1. Al2Si2O7 (P21/m): SevenNet-0 (machine-learned potential) (remark: without LO-TO splitting) highest zone-center phonon frequency 1092 cm-1
2. SbO2IF8 (P21/c, no. 14), at a pressure of 2 GPa: HSE06+D3(BJ) (remark: without LO-TO splitting) highest zone-center phonon frequency 888 cm-1
3. TiTaMn4 (P-3m1, no. 164): SevenNet-0 (machine-learned potential) (remark: without LO-TO splitting) highest zone-center phonon frequency 297 cm-1
4. SiO2 (P21/c, no. 14), (100) in-plane biaxial strain of -2.25%, no out-of-plane cell relaxation: PBEsol (remark: without LO-TO splitting) highest zone-center phonon frequency 1242 cm-1; vs experiment: unstrained SiO2 (rutile (stishovite), P42/mnm): highest zone-centre phonon 967 cm⁻¹ (Raman scattering)